B1WC predicts that orthorhombic B$_3$Si (Imma) has a theoretical widest gap near the Fermi level of 2.296 eV and a theoretical gap between filled and empty levels of 2.296 eV. Experiment gives it a band gap of 2.0 eV (diffuse reflectance).
HSE06 predicts that a neutral Pb-site vacancy (VPb) (site 2 of 2) in triclinic MgPb$_3$Sn$_2$Te$_6$ (P$\bar{1}$) (36-atom cell) has a theoretical widest gap near the Fermi level of 0.953 eV and a theoretical gap between filled and empty levels of 0.000 eV.
HSE06 gives rhombohedral BaCoS$_2$O$_8$ (R$\bar{3}$) a theoretical widest gap near the Fermi level of 5.012 eV, a theoretical gap between filled and empty levels of 5.012 eV and a largest spin moment on one atom of 2.739 μB.
HSE06 gives a Ge dopant on a N site (GeN) in chalcopyrite-type CuPN$_2$ (25% Ge) a theoretical widest gap near the Fermi level of 1.407 eV and a theoretical gap between filled and empty levels of 0.000 eV.
TM gives a 2D sheet of Hf$_2$ZrS$_4$Se$_2$ a theoretical widest gap near the Fermi level of 1.159 eV and a theoretical gap between filled and empty levels of 1.159 eV.
r2SCAN+rVV10 predicts that Cl substituting for S (next to 3 Cr and 1 Mg) in Mg2InCr3S8 (R-3m) (1 in 16) (remark: not the ground state) has a theoretical widest gap near the Fermi level of 0.995 eV and a theoretical gap between filled and empty levels of 0.000 eV.
PBEsol predicts that orthorhombic BaCaZnS$_3$ (Cmcm) has a theoretical widest gap near the Fermi level of 1.976 eV and a theoretical gap between filled and empty levels of 1.976 eV.
r2SCAN gives orthorhombic Al$_6$As$_5$Sb (C222) a theoretical widest gap near the Fermi level of 1.558 eV and a theoretical gap between filled and empty levels of 1.558 eV.
HSE06+D3(BJ) predicts that La2SnI2 (P-3m1) has a theoretical widest gap near the Fermi level of 0.436 eV and a theoretical gap between filled and empty levels of 0.436 eV.
HSE06 gives a Cr dopant on a Cu site (CrCu) in stannite Cu$_2$CdSnTe$_4$ (1 in 8) a theoretical widest gap near the Fermi level of 0.337 eV, a theoretical gap between filled and empty levels of 0.292 eV, a net spin moment of the cell of 5 μB and a largest spin moment on one atom of 4.035 μB.
r2SCANh gives Sb substituting for S (site 1 of 3) in Cu3PS4 (Pmn21) (1 in 16) (remark: doubtful) a theoretical widest gap near the Fermi level of 0.613 eV.
HSE06+D3(BJ) gives Br substituting for S (site 3 of 5) in Zr2Sn3S5Se5 (P3m1) (1 in 15) (remark: doubtful) a theoretical widest gap near the Fermi level of 0.791 eV, a net spin moment of the cell of 0.500 μB and a largest spin moment on one atom of 0.099 μB.
HSE06 predicts that a Cl dopant on a Te site (ClTe) (site 2 of 2) in orthorhombic Cd$_4$STe$_3$ (Pmm2) (1 in 12) has a theoretical widest gap near the Fermi level of 1.209 eV and a theoretical gap between filled and empty levels of 0.000 eV.
HSE06 gives Cu2CdO4 (I41/a) a theoretical widest gap near the Fermi level of 1.758 eV and a theoretical gap between filled and empty levels of 1.758 eV.
HSE06 predicts that a C dopant on a P site (CP) in monoclinic Cs$_2$PtP$_2$ (C2/c) (1 in 12) (remark: doubtful) has a theoretical widest gap near the Fermi level of 0.904 eV and a theoretical gap between filled and empty levels of 0.904 eV.
HSE06 gives a neutral Ge vacancy (site 4 of 8) in Ge2Si (Cm) (72-atom cell) (remark: doubtful) a theoretical widest gap near the Fermi level of 0.215 eV.
HSE06 gives Sr3Ga3Ge2NbO14 (P321) a theoretical widest gap near the Fermi level of 5.189 eV and a theoretical gap between filled and empty levels of 5.189 eV.
r2SCAN+rVV10+SOC gives a Ru dopant on a Si site (RuSi) (site 2 of 2) in monoclinic SiSe$_2$ (P2$_1$/c) (1 in 8) a theoretical widest gap near the Fermi level of 0.601 eV and a theoretical gap between filled and empty levels of 0.276 eV. When undoped SiSe2 (phase not stated) is measured, the band gap is 2.4 eV.
vdW-DF2 predicts that neutral La on the Ru site (LaRu) in monoclinic LiLa$_2$RuO$_6$ (P2$_1$/c) (40-atom cell) (remark: not the ground state) has a theoretical widest gap near the Fermi level of 0.234 eV and a theoretical gap between filled and empty levels of 0.000 eV.
B3PW91 predicts that neutral K on the Cs site (KCs) in rhombohedral Cs$_2$K$_2$CdP$_2$ (R$\bar{3}$m) (49-atom cell) has a theoretical widest gap near the Fermi level of 1.790 eV and a theoretical gap between filled and empty levels of 1.790 eV.
PBEsol gives V substituting for Ti in K2TiO3 (Cmcm) (1 in 6) (remark: doubtful) a theoretical widest gap near the Fermi level of 2.725 eV.
DD-PBE0 gives a Se dopant on a Te site (SeTe) in cubic CsRbHgTe (F$\bar{4}$3m) (1 in 8) a theoretical widest gap near the Fermi level of 2.699 eV and a theoretical gap between filled and empty levels of 2.699 eV.
HSE06 predicts that Te substituting for P (site 2 of 3) in GaAlNP (Cm) (1 in 9) has a theoretical widest gap near the Fermi level of 0.618 eV and a theoretical gap between filled and empty levels of 0.000 eV.
LDA predicts that a Se dopant on a S site (SeS) (site 2 of 3) in orthorhombic Ag$_2$CdGeS$_4$ (Pmn2$_1$) (1 in 16) has a theoretical widest gap near the Fermi level of 0.281 eV and a theoretical gap between filled and empty levels of 0.281 eV. Experiment gives undoped Ag2CdGeS4 (orthorhombic, Pna2_1, Pna21) a band gap of 2.32 eV.